DFT results

InAl3As2P2 (Amm2), 1/1 superlattice
functional: DFT-r2SCAN
ρ: 3.698 g/cm3
avg. NN distance r_NN: 2.421 angstrom
a-axis lattice constant: 4.019 angstrom
unit cell dimension b: 8.018 angstrom
cell parameter along the c axis: 11.36 angstrom
average distance d_avg from As to the 4 nearest atoms: 2.486 angstrom

NbSbTe8 (P422), 1/1 superlattice
functional: DFT-PBE
ρ: 5.885 g/cm3
avg. NN distance r_NN: 2.945 angstrom
a-axis lattice constant: 6.678 angstrom
cell parameter along the c axis: 7.816 angstrom
average distance d_avg from Nb to the 8 nearest atoms: 2.918 angstrom
average distance d_avg from Sb to the 8 nearest atoms: 3.195 angstrom

RuRhNi2 (P3m1)
functional: DFT-PBEsol
ρ: 11.03 g/cm3
avg. NN distance r_NN: 2.488 angstrom
a-axis lattice constant: 2.626 angstrom
cell parameter along the c axis: 8.106 angstrom
average distance d_avg from Ni to the 12 nearest atoms: 2.557 angstrom

TaNb3C2N2 (Pmm2), 2/2 superlattice
functional: DFT-PBE
ρ: 9.686 g/cm3
avg. NN distance r_NN: 2.205 angstrom
a-axis lattice constant: 3.049 angstrom
unit cell dimension b: 5.459 angstrom
cell parameter along the c axis: 10.54 angstrom
average distance d_avg from N to the 6 nearest atoms: 2.222 angstrom

MoWB8 (Pmmm), 1/1 superlattice
functional: DFT-PBEsol
ρ: 7.225 g/cm3
avg. NN distance r_NN: 1.864 angstrom
a-axis lattice constant: 2.951 angstrom
unit cell dimension b: 4.949 angstrom
cell parameter along the c axis: 5.765 angstrom
average distance d_avg from W to the 12 nearest atoms: 2.275 angstrom

HfZrSnSiO8 (I-4m2), 1/1 superlattice
functional: DFT-r2SCAN
ρ: 6.283 g/cm3
avg. NN distance r_NN: 1.838 angstrom
a-axis lattice constant: 6.714 angstrom
cell parameter along the c axis: 6.385 angstrom
average distance d_avg from Hf to the 4 nearest atoms: 2.189 angstrom
average distance d_avg from Zr to the 4 nearest atoms: 2.068 angstrom

Li4BaNaSi2 (P21/m), 2 + 2 superlattice
functional: DFT-PBE
ρ: 2.196 g/cm3
avg. NN distance r_NN: 2.799 angstrom
a-axis lattice constant: 6.346 angstrom
unit cell dimension b: 6.428 angstrom
cell parameter along the c axis: 9.054 angstrom
lattice parameter β (conventional cell): 90.42 °

AgCu3Ni2AlSn (Pmm2), 1/1 superlattice
functional: DFT-r2SCAN
ρ: 8.752 g/cm3
avg. NN distance r_NN: 2.625 angstrom
a-axis lattice constant: 3.734 angstrom
unit cell dimension b: 3.768 angstrom
cell parameter along the c axis: 7.572 angstrom
average distance d_avg from Sn to the 12 nearest atoms: 2.663 angstrom

Li2NaSi (I4/mmm)
functional: DFT-PBE
ρ: 1.557 g/cm3
avg. NN distance r_NN: 2.823 angstrom
a-axis lattice constant: 4.617 angstrom
cell parameter along the c axis: 6.500 angstrom
average distance d_avg from Na to the 12 nearest atoms: 2.968 angstrom

Hf2Zr2NbVN6 (P3m1), 1/1 superlattice
functional: DFT-PBE
remark: not the ground state
ρ: 9.446 g/cm3
avg. NN distance r_NN: 2.216 angstrom
a-axis lattice constant: 3.185 angstrom
cell parameter along the c axis: 15.36 angstrom
average distance d_avg from V to the 6 nearest atoms: 2.163 angstrom
average distance d_avg from Nb to the 6 nearest atoms: 2.243 angstrom

ZrSnSe2S2 (Pm), 1/1 superlattice
functional: PBE+D3(BJ)
ρ: 4.973 g/cm3
avg. NN distance r_NN: 2.585 angstrom
a-axis lattice constant: 5.940 angstrom
unit cell dimension b: 3.700 angstrom
cell parameter along the c axis: 6.565 angstrom
lattice parameter β (conventional cell): 91.41 °

rutile HfO2 (P4_2/mnm)
functional: DFT-PBEsol
ρ: 9.286 g/cm3
avg. NN distance r_NN: 2.087 angstrom
a-axis lattice constant: 4.839 angstrom
cell parameter along the c axis: 3.215 angstrom
average distance d_avg from Hf to the 6 nearest atoms: 2.089 angstrom
experiment: HfO2 (phase not stated): density = 10.108 g/cm³ (X-ray diffraction)

Pb4C2SnGe (P3m1), 1/1 superlattice
functional: DFT-PBE
ρ: 8.313 g/cm3
avg. NN distance r_NN: 2.465 angstrom
a-axis lattice constant: 3.709 angstrom
cell parameter along the c axis: 17.50 angstrom
average distance d_avg from Ge to the 4 nearest atoms: 2.943 angstrom
average distance d_avg from Sn to the 4 nearest atoms: 3.556 angstrom

Cd4BiAsCl2 (P3m1), 2/2 superlattice
functional: DFT-PBE
ρ: 4.996 g/cm3
avg. NN distance r_NN: 2.742 angstrom
a-axis lattice constant: 4.661 angstrom
cell parameter along the c axis: 28.43 angstrom
average distance d_avg from As to the 4 nearest atoms: 2.662 angstrom
average distance d_avg from Bi to the 4 nearest atoms: 2.800 angstrom

TiRuPtCu (Pmmm)
functional: DFT-PBEsol
ρ: 12.51 g/cm3
avg. NN distance r_NN: 2.602 angstrom
a-axis lattice constant: 3.524 angstrom
unit cell dimension b: 3.830 angstrom
cell parameter along the c axis: 4.010 angstrom
average distance d_avg from Ru to the 12 nearest atoms: 2.681 angstrom

HgZnSeS (R3m), 2/2 superlattice
functional: DFT-PBE
ρ: 6.209 g/cm3
avg. NN distance r_NN: 2.468 angstrom
a-axis lattice constant: 4.131 angstrom
cell parameter along the c axis: 40.93 angstrom
average distance d_avg from Se to the 4 nearest atoms: 2.583 angstrom
average distance d_avg from S to the 4 nearest atoms: 2.507 angstrom

Co2Cu2AlIn (P3m1), 1/1 superlattice
functional: DFT-PBE
ρ: 7.630 g/cm3
avg. NN distance r_NN: 2.554 angstrom
a-axis lattice constant: 2.793 angstrom
cell parameter along the c axis: 12.46 angstrom
average distance d_avg from Al to the 12 nearest atoms: 2.672 angstrom
average distance d_avg from In to the 12 nearest atoms: 2.796 angstrom

TaNbW4 (Cmmm), 1/1 superlattice
functional: DFT-PBEsol
ρ: 17.22 g/cm3
avg. NN distance r_NN: 2.725 angstrom
a-axis lattice constant: 3.179 angstrom
unit cell dimension b: 4.523 angstrom
cell parameter along the c axis: 13.53 angstrom
average distance d_avg from Ta to the 8 nearest atoms: 2.775 angstrom

ZnHgS2 (Pmn21)
functional: DFT-PBEsol
ρ: 6.196 g/cm3
avg. NN distance r_NN: 2.374 angstrom
a-axis lattice constant: 3.940 angstrom
unit cell dimension b: 6.948 angstrom
cell parameter along the c axis: 6.463 angstrom
average distance d_avg from Zn to the 4 nearest atoms: 2.345 angstrom

MoWGe2Si2 (P4mm), 1 + 1 superlattice
functional: DFT-PBE
ρ: 9.178 g/cm3
avg. NN distance r_NN: 2.643 angstrom
a-axis lattice constant: 3.282 angstrom
cell parameter along the c axis: 8.082 angstrom
average distance d_avg from Mo to the 10 nearest atoms: 2.677 angstrom
average distance d_avg from W to the 10 nearest atoms: 2.684 angstrom

In2GaAs3 (I-4m2)
functional: DFT-r2SCAN
ρ: 5.469 g/cm3
avg. NN distance r_NN: 2.561 angstrom
a-axis lattice constant: 4.217 angstrom
cell parameter along the c axis: 17.90 angstrom
average distance d_avg from As to the 4 nearest atoms: 2.584 angstrom

SnPbSSe (P3m1), 4/4 superlattice
functional: DFT-PBEsol
ρ: 6.773 g/cm3
avg. NN distance r_NN: 2.858 angstrom
a-axis lattice constant: 4.069 angstrom
cell parameter along the c axis: 29.89 angstrom
average distance d_avg from Pb to the 6 nearest atoms: 3.035 angstrom
average distance d_avg from Sn to the 6 nearest atoms: 2.980 angstrom

In2AlGaPAs3 (P3m1), 3/3 superlattice
functional: DFT-PBE
ρ: 4.689 g/cm3
avg. NN distance r_NN: 2.516 angstrom
a-axis lattice constant: 4.171 angstrom
cell parameter along the c axis: 41.05 angstrom
average distance d_avg from Ga to the 4 nearest atoms: 2.514 angstrom
average distance d_avg from Al to the 4 nearest atoms: 2.498 angstrom

InGaAl2N4 (P3m1), 2/2 superlattice
functional: DFT (LDA)
ρ: 5.255 g/cm3
avg. NN distance r_NN: 1.916 angstrom
a-axis lattice constant: 3.200 angstrom
cell parameter along the c axis: 20.99 angstrom
average distance d_avg from Ga to the 4 nearest atoms: 1.949 angstrom
average distance d_avg from In to the 4 nearest atoms: 2.084 angstrom

wurtzite HgTe
functional: DFT-r2SCAN
ρ: 7.648 g/cm3
avg. NN distance r_NN: 2.848 angstrom
a-axis lattice constant: 4.644 angstrom
cell parameter along the c axis: 7.629 angstrom
average distance d_avg from Te to the 4 nearest atoms: 2.850 angstrom
experiment: HgTe (F-43m): density = 8.079 g/cm³ (single crystal, 290 K)

AlGaPAs (P-4m2), 2/2 superlattice
functional: DFT-PBEsol
ρ: 3.912 g/cm3
avg. NN distance r_NN: 2.394 angstrom
a-axis lattice constant: 3.936 angstrom
cell parameter along the c axis: 11.11 angstrom
average distance d_avg from Al to the 4 nearest atoms: 2.411 angstrom
average distance d_avg from Ga to the 4 nearest atoms: 2.406 angstrom

orthorhombic PdSi
functional: DFT-PBE
ρ: 7.397 g/cm3
avg. NN distance r_NN: 2.462 angstrom
a-axis lattice constant: 5.666 angstrom
unit cell dimension b: 3.443 angstrom
cell parameter along the c axis: 6.191 angstrom
average distance d_avg from Si to the 8 nearest atoms: 2.597 angstrom
experiment: density = 7.76 g/cm³ (MnP type), a = 5.599, b = 3.381, c = 6.133 Å (diffraction, on the paper's own axes)

CuAuAgIn (P4/mmm), 2/2 superlattice
functional: DFT-PBEsol
ρ: 12.18 g/cm3
avg. NN distance r_NN: 2.776 angstrom
a-axis lattice constant: 4.206 angstrom
cell parameter along the c axis: 14.89 angstrom
average distance d_avg from Au to the 12 nearest atoms: 2.938 angstrom
average distance d_avg from Cu to the 12 nearest atoms: 2.793 angstrom

ZrTiTa2Si3Ge (Pm), 1/1 superlattice
functional: DFT-PBE
ρ: 8.205 g/cm3
avg. NN distance r_NN: 2.618 angstrom
a-axis lattice constant: 4.784 angstrom
unit cell dimension b: 3.613 angstrom
cell parameter along the c axis: 7.709 angstrom
lattice parameter β (conventional cell): 92.16 °

NbPbSi2C2Sn2 (Pm), 1/1 superlattice
functional: DFT-PBEsol
ρ: 7.316 g/cm3
avg. NN distance r_NN: 2.207 angstrom
a-axis lattice constant: 4.409 angstrom
unit cell dimension b: 3.122 angstrom
cell parameter along the c axis: 10.25 angstrom
lattice parameter β (conventional cell): 96.63 °

La2Y2SbBi3 (P4/mmm), 1/1 superlattice
functional: DFT-PBE
ρ: 7.388 g/cm3
avg. NN distance r_NN: 3.227 angstrom
a-axis lattice constant: 6.476 angstrom
cell parameter along the c axis: 6.454 angstrom
average distance d_avg from La to the 6 nearest atoms: 3.234 angstrom
average distance d_avg from Y to the 6 nearest atoms: 3.234 angstrom

AlGaP2 (P-4m2), 4 + 4 superlattice
functional: DFT-PBE
ρ: 3.152 g/cm3
avg. NN distance r_NN: 2.384 angstrom
a-axis lattice constant: 3.898 angstrom
cell parameter along the c axis: 22.00 angstrom
average distance d_avg from Ga to the 4 nearest atoms: 2.387 angstrom
average distance d_avg from Al to the 4 nearest atoms: 2.384 angstrom